DFT results

We ran DFT-HSE06 on Al3In4LiAs6Te2 (P-4, no. 81) and found that its theoretical minimum direct band gap is 1.51 eV and its theoretical energy gap including spin-orbit interaction is 1.34 eV. When V2O3 (monoclinic, C2/c) is measured, the optical gap is 0.66 eV (low-temperature insulating phase). We ran DFT-HSE06 on corundum-type V2O3 (R-3c, no. 167) and found that its theoretical minimum direct band gap is 1.88 eV. Experiment gives SiC (cubic, F-43m) a smallest direct gap of 6.0 eV (300 K). Experiment gives SiC (phase not stated) a density of 3.16 g/cm³ (ceramic, 293 K, sintered). When SiC (P63mc) is calculated with HSE06+D3, the theoretical minimum direct band gap is 4.59 eV, the volumetric mass density is 3.31 g/cm3 and the E_hull (compound itself excluded from the hull) is -351 meV per atom. When Bi3SCl7 (P3m1, no. 156) is calculated with DFT-HSE06, the theoretical minimum direct band gap is 3.62 eV. When Cu3AsS4 (Pmn21) is measured, the smallest direct gap is 1.44 eV (optical and photocurrent spectra). When Cu3AsS4 (enargite, Pmn21) is measured, the density is 4.5 g/cm³ (specific gravity). When Cu3AsS4 (phase not stated) is measured, the band gap is 1.24 eV (298 K). When Cu3AsS4 (P-43m, no. 215) is calculated with DFT-HSE06, the theoretical minimum direct band gap is 0.60 eV, the theoretical energy gap including spin-orbit interaction is 0.12 eV, the volumetric mass density is 4.43 g/cm3 and the E_hull (compound itself excluded from the hull) is 29 meV per atom. When ordered Ba0.5Ca0.5O2 (P-1, no. 2) (without spin polarization) is calculated with PBE0, the theoretical minimum direct band gap is 5.74 eV and the volumetric mass density is 4.51 g/cm3. When Cd2PbS3 (Pmn21, no. 31) is calculated with DFT-HSE06, the theoretical minimum direct band gap is 2.43 eV. When Ta3IrBa3RbCsO13 (Cmcm, no. 63) is calculated with DFT-HSE06, the theoretical minimum direct band gap is 1.52 eV. We ran DFT-HSE06 on ordered Ge0.25Si0.75 (P-3m1, no. 164) and found that its theoretical minimum direct band gap is 1.40 eV and its theoretical energy gap including spin-orbit interaction is 0.48 eV. We ran HSEsol on TiSr2GeO6 (Fm-3m, no. 225) and found that its theoretical minimum direct band gap is 4.51 eV, its theoretical energy gap including spin-orbit interaction is 4.50 eV, its volumetric mass density is 5.87 g/cm3 and its E_hull (compound itself excluded from the hull) is -2 meV per atom. We ran DFT-HSE06 on GaTeI (Pnnm, no. 58) and found that its theoretical minimum direct band gap is 2.37 eV and its theoretical energy gap including spin-orbit interaction is 2.15 eV. We ran DFT-HSE06 on TaGa2SbO8 (P2/c, no. 13) and found that its theoretical minimum direct band gap is 4.18 eV and its theoretical energy gap including spin-orbit interaction is 4.18 eV. When CuCsSiS3 (C2221, no. 20) is calculated with r2SCAN+rVV10, the theoretical minimum direct band gap is 2.57 eV. When ordered Ga0.75Al1.25O3 (Cm, no. 8) is calculated with DFT-HSE06, the theoretical minimum direct band gap is 5.51 eV and the theoretical energy gap including spin-orbit interaction is 5.40 eV. When ordered Ge0.125Si0.875 (I-42m, no. 121) is calculated with DFT-HSE06, the theoretical minimum direct band gap is 1.24 eV and the theoretical energy gap including spin-orbit interaction is 1.03 eV. We ran DFT-HSE06 on SnCuCaLiS4 (I-4, no. 82) and found that its theoretical minimum direct band gap is 2.63 eV.